Computed values

According to DFT (r2SCAN), Ti2WTaSi4 (space group #25) has a lattice parameter a of 3.022 Å, a b lattice parameter of 8.057 Å, a lattice parameter c of 4.943 Å, a theoretical density of 7.905 g cm⁻³ and an average nearest-neighbor distance ⟨dNN⟩ of 2.612 Å.
At the DFT (r2SCAN) level, CoTi2 (space group #139) (P = 4 GPa) shows a lattice parameter a of 2.978 Å, a lattice parameter c of 9.510 Å, a theoretical density of 6.092 g cm⁻³, an average nearest-neighbor distance ⟨dNN⟩ of 2.571 Å, a minimum distance from Co to its nearest neighbors of 2.571 Å and a longest Co bond length in the first coordination shell of 2.571 Å.
At the hybrid DFT (HSE06) level, Cu2SrTe2 (space group #69) shows a lattice parameter a of 4.176 Å, a lattice parameter c of 14.19 Å, a theoretical density of 6.309 g cm⁻³, an average nearest-neighbor distance ⟨dNN⟩ of 2.841 Å and a mean bond length at the Cu site for 8-fold coordination of 2.815 Å.
According to DFT (r2SCAN), SbRhF6 (space group #148) (remark: doubtful) has a lattice parameter a of 5.248 Å.
According to DFT (r2SCAN), Ni2PdSc3 (space group #123) has a lattice parameter a of 3.185 Å, a lattice parameter c of 9.669 Å, a theoretical density of 6.074 g cm⁻³ and an average nearest-neighbor distance ⟨dNN⟩ of 2.747 Å.
According to r2SCAN+rVV10, 2H-tungsten(IV) telluride (space group #194) (-1% uniaxial deformation along [0001]) has a lattice parameter a of 3.548 Å, a lattice parameter c of 14.10 Å, a theoretical density of 9.488 g cm⁻³, an average nearest-neighbor distance ⟨dNN⟩ of 2.726 Å, a minimum distance from Te to its nearest neighbors of 2.726 Å and a longest Te bond length in the first coordination shell of 2.726 Å. Measurements on unstrained WTe2 (orthorhombic, Pmn21) find a density of 9.43 g/cm³ (298 K).
At the DFT (r2SCAN) level, AlB2-type yttrium disilicide shows a lattice parameter a of 4.073 Å, a lattice parameter c of 3.994 Å, a theoretical density of 4.199 g cm⁻³ and an average nearest-neighbor distance ⟨dNN⟩ of 2.596 Å. In experiments on it, a = 3.83, c = 4.14 Å (diffraction) and the density is 4.265 g/cm³ (hexagonal, X-ray).
At the DFT (r2SCAN) level, CoNbP (space group #189) shows a lattice parameter a of 6.032 Å, a lattice parameter c of 3.632 Å, a theoretical density of 7.959 g cm⁻³ and an average nearest-neighbor distance ⟨dNN⟩ of 2.346 Å.
According to DFT (r2SCAN), Cu4AgLi5 (space group #65) (-0.75% uniaxial deformation along [100]) has a lattice parameter a of 3.710 Å, a b lattice parameter of 19.70 Å, a lattice parameter c of 3.743 Å, a theoretical density of 4.816 g cm⁻³, an average nearest-neighbor distance ⟨dNN⟩ of 2.571 Å and a minimum distance from Cu to its nearest neighbors of 2.476 Å.
According to DFT (r2SCAN), AlYLa2O6 (space group #148) has a lattice parameter a of 5.757 Å, a lattice parameter c of 13.65 Å, a theoretical density of 6.226 g cm⁻³ and an average nearest-neighbor distance ⟨dNN⟩ of 2.052 Å.
According to DFT (r2SCAN), ordered Ga0.25Al0.75N (space group #156) has a lattice parameter a of 3.125 Å, a lattice parameter c of 10.07 Å, a theoretical density of 4.028 g cm⁻³ and an average nearest-neighbor distance ⟨dNN⟩ of 1.899 Å.
According to DFT (r2SCAN), EuGe2-type barium silicide (+1.2% uniaxial deformation along [0001]) has a lattice parameter a of 4.049 Å, a lattice parameter c of 5.442 Å, a theoretical density of 4.157 g cm⁻³, an average nearest-neighbor distance ⟨dNN⟩ of 2.738 Å, a minimum distance from Ba to its nearest neighbors of 3.325 Å and a longest Ba bond length in the first coordination shell of 3.325 Å. Experimentally, BaSi2 (high-pressure form, EuGe2 type, P-3m1) has a density of 4.26 g/cm³. Experimentally, unstrained BaSi2 (P-3m1) has a = 4.061, c = 5.293 Å (polycrystal, powder XRD).
According to hybrid DFT (HSE06), 2H-YCuO2 (space group P63/mmc) has a lattice parameter a of 3.522 Å, a lattice parameter c of 11.41 Å, a theoretical density of 4.999 g cm⁻³, an average nearest-neighbor distance ⟨dNN⟩ of 1.938 Å and a mean bond length at the Y site for 6-fold coordination of 2.278 Å. Experimentally, YCuO2 (P63/mmc) has a = 3.522, c = 11.42 Å (powder).
According to DFT (r2SCAN), ordered InP0.2As0.8 (space group #44) has a lattice parameter a of 4.293 Å, a b lattice parameter of 21.46 Å, a lattice parameter c of 6.062 Å, a theoretical density of 5.381 g cm⁻³ and an average nearest-neighbor distance ⟨dNN⟩ of 2.611 Å.
According to DFT (r2SCAN), ordered In0.6Al0.4P0.6As0.4 (space group #160) has a lattice parameter a of 4.108 Å, a lattice parameter c of 50.48 Å, a theoretical density of 4.330 g cm⁻³ and an average nearest-neighbor distance ⟨dNN⟩ of 2.484 Å.
According to DFT (r2SCAN), AlGa2P2As (space group #44) ((010) plane strained biaxially by +1%) has a lattice parameter a of 3.947 Å, a b lattice parameter of 11.66 Å, a lattice parameter c of 5.581 Å, a theoretical density of 3.920 g cm⁻³, an average nearest-neighbor distance ⟨dNN⟩ of 2.383 Å and a minimum distance from As to its nearest neighbors of 2.447 Å.